crystal; space group; system; observed; method; remark; result
trigonal Mg₄HgZnO₆; P3̄m1; -; -; DFT (r2SCAN); -; electron effective mass m* 0.53 m_e
trigonal RbNiAsF₆; P3; fixed RbNiSbF₆ cell; -; DFT-PBEsol; -; total magnetic moment per atom 0.22 Bohr magnetons per atom
orthorhombic RbBeCl₃; Cmc2₁; -; -; r2SCAN+D3(BJ); -; hole conductivity effective mass (directional harmonic mean) 1.891 m_e
monoclinic Sr₂Bi₂O₂S₃; C2/m; -; -; MACE-MPA-0 (machine-learned potential); -; B0 36 GPa
orthorhombic HfSnO₄; Cmmm; +0.5% (001) biaxial strain; -; DFT-PBEsol; -; "strain energy 0.575 meV atom⁻¹; mean biaxial stress (tension positive) 1.694 GPa"
cubic MgYScAl; F4̄3m; -; -; DFT (LDA); without LO-TO splitting; highest phonon wavenumber at q = 0 (without LO–TO splitting) 264 cm⁻¹
CdZnAl4O8; R3m; -; -; DFT-PBEsol; -; "n∞ (orientational average) 1.927; birefringence n∥ − n⊥ relative to the optic axis 0.045"
tetragonal AlB₃N₄; P4̄m2; +3% [110] uniaxial strain, lateral dimensions fixed; -; hybrid DFT (HSE06); -; calculated direct gap Eg,dir 4.716 eV
monoclinic CuAgGe₂N₂O₂; Pm; -; -; r2SCAN+D3(BJ)-ATM; -; "hole conductivity effective mass (directional harmonic mean) 1.109 m_e; highest zone-center phonon frequency of the computed cell 896.8 cm⁻¹; mixing enthalpy with respect to Pmc21 CuGeNO and Pmc21 AgGeNO -11.09 meV atom⁻¹"
Rb2MgCdAs2; P-4m2; -; -; DFT (LDA); -; electron effective mass m* 0.08 m_e
CsRbLi2Hg2Se4; Cmm2; -; -; DFT-PBEsol; -; electron effective mass m* 0.36 m_e
Cs₂AgBiCl₆ double perovskite; -; (001) biaxial strain, ε∥ = -2.4%, ε⊥ = 0; -; DFT-PBEsol; -; "lowest zone-center optical phonon frequency (negative if imaginary) -37.42 cm⁻¹; mean clamped-ion dielectric constant 4.681; n∞ (orientational average) 2.163; birefringence n∥ − n⊥ relative to the optic axis -0.040"
rhombohedral B₄PAsSb₂; R3m; -0.5% [112̄0] uniaxial strain; -; hybrid DFT (HSE06); -; lowest zone-center optical phonon frequency (negative if imaginary) 84.01 cm⁻¹
cubic Mg₂NiAu; Fm3̄m; -; -; DFT-PBEsol; -; ΔEf -0.35 eV atom⁻¹
orthorhombic Sn₅PbS₂Se₂Te₂; Amm2; -; -; hybrid DFT (HSE06); -; calculated E_gap 0.31 eV
triclinic KAgZnSeS; P1̄; fixed KAgCdSeS cell; -; DFT-PBEsol; -; "lowest zone-center optical phonon frequency (negative if imaginary) -26.54 cm⁻¹; mean clamped-ion dielectric constant 5.091; n∞ (orientational average) 2.256"
orthorhombic Zr₂CdN; Cmcm; -; -; OFR2; -; V/N 16.7 Å³/atom
rhombohedral ordered Zn₀.₅Hg₀.₅TiO₃; R3; -; -; DFT (r2SCAN); -; "lowest zone-center optical phonon frequency (negative if imaginary) 86.51 cm⁻¹; mean clamped-ion dielectric constant 5.829; n∞ (orientational average) 2.414; birefringence n∥ − n⊥ relative to the optic axis -0.195"
monoclinic AlB₃P₃As; Pm; -; -; SG4; -; ΔEf -0.12 eV atom⁻¹
triclinic Mg₂V₂O₇; P1̄; -0.8% [100] uniaxial strain; -; DFT (r2SCAN); without LO-TO splitting; highest phonon wavenumber at q = 0 (without LO–TO splitting) 1042 cm⁻¹
beta-TaNO; P2₁/c; -2% (001) biaxial strain; unstrained TaNO (P21/c): volume = 10.76 Å³/atom (diffraction); PET-MAD-S 1.6 (machine-learned potential); -; V/N 10.4 Å³/atom
tetragonal MgCu₂GeO₄; I4̄; -; -; DFT (r2SCAN); -; "D_calc 5.064 g/cc; mean nearest-neighbour distance 1.874 angstrom; unit cell dimension a 4.597 angstrom; c-axis length 8.937 angstrom; average Cu-site bond length (4 nearest neighbors) 2.099 angstrom"
tetragonal CuGa₂Te₄; P4̄2m; -; -; PET-OMat-S (machine-learned potential); -; V/N 30.2 Å³/atom
K2InTlI6; R3; -; -; DFT (r2SCAN); -; "lowest zone-center optical phonon frequency (negative if imaginary) 29.14 cm⁻¹; mean clamped-ion dielectric constant 4.085; n∞ (orientational average) 2.021"
NaAcSbH; P-6m2; +2% uniaxial strain along [0001]; -; DFT (r2SCAN); without LO-TO splitting; highest phonon wavenumber at q = 0 (without LO–TO splitting) 798 cm⁻¹
Mg4TaNbN6; Cm; +2.4% biaxial strain in the (100) plane; -; DFT (r2SCAN); -; static k value 10.1
tetragonal Rb₅LiSOTe; P4mm; -; -; SevenNet-l3i5 (machine-learned potential); without LO-TO splitting; highest phonon wavenumber at q = 0 (without LO–TO splitting) 724 cm⁻¹
Zn8AgAu; P2/m; on the lattice of Ni8AgAu; -; PBEsol+SOC; -; electronic DOS in a window of about ±0.2 eV centered on the Fermi energy 0.256 states/eV per atom
CsSiSe3; P-1; -; -; PET-MAD-S 1.6+D3(BJ) (machine-learned potential); -; B0 16 GPa
cubic Ba₃MgN; Pm3̄m; -; -; HSE12+SOC; -; electronic DOS in a window of about ±0.2 eV centered on the Fermi energy 0.676 states/eV per atom
Pd4Zn2InSn; P4/mmm; -; -; hybrid DFT (HSE06); -; electronic DOS in a window of about ±0.2 eV centered on the Fermi energy 0.263 states/eV per atom
hexagonal GdCo₃Pt₂; P6/mmm; -; -; DFT-PBEsol; -; "D_calc 13.11 g/cc; mean nearest-neighbour distance 2.587 angstrom; average bond length from Co to its 8 closest atoms 2.532 angstrom"